[OFR2] In2MnZnF6 (Fm-3m), -2% biaxial strain in the (110) plane: calculated band gap = 1.7 eV
[PBEsol] InHg2KSe4 (I222, no. 23), shear strain of +1.5% between the [100] and [010] directions (remark: without LO-TO splitting): highest zone-center phonon frequency = 239 cm⁻¹
[PBEsol] Zn2Cd2S3Se (R3m, no. 160): mean electron effective mass = 0.12 electron masses
[r²SCAN+D3(BJ)] MoWS4 (P-6m2, no. 187): calculated band gap = 1.0 eV [expt.: MoWS4 (alloy, P63/mmc): band gap 1.4 eV (photoluminescence at ambient conditions)]
[PBEsol] In4P3As (R3m, no. 160): lowest optical phonon at the zone centre (negative if imaginary) = 38.28 cm⁻¹, mean lattice thermal conductivity at 300 K = 28.18 W/(m K), lattice thermal conductivity along the c axis at 300 K = 27.98 W/(m K), mean lattice thermal conductivity at 300 K with a single isotope of each element = 28.30 W/(m K)
[vdW-DF-cx] LaMg6Al2 (P4/mmm): density of states within about 0.2 eV of the Fermi level = 0.439 states/eV per atom
[LDA] Cu2BaO3 (Cmmm, no. 65): volume = 14 Å³ per atom
[LDA] Pb6SSeTe4 (P3m1, no. 156): formation energy = -0.4 eV per atom
[PBEsol] HgCs2GeSe4 (I-42m, no. 121), uniaxial strain ∥ [110]: -2.4%: lowest optical phonon at the zone centre (negative if imaginary) = 34.49 cm⁻¹, mean electronic relative permittivity = 5.969, long-wavelength refractive index (mean over directions) = 2.443
[r2SCAN] Rh3Sc2Y (P4/mmm, no. 123): resistivity from phonons at 300 K (in the basal plane) = 4.926 μΩ cm, resistivity from phonons at 300 K (along c) = 5.643 μΩ cm, electron-phonon coupling constant λ = 0.093, electrons' mean free path at 300 K = 32.03 nm
[r2SCAN] Ga2NiV (P4/mmm, no. 123): formation energy = -0.3 eV per atom
[LAK] GaBNP (P3m1): volume = 12 Å³ per atom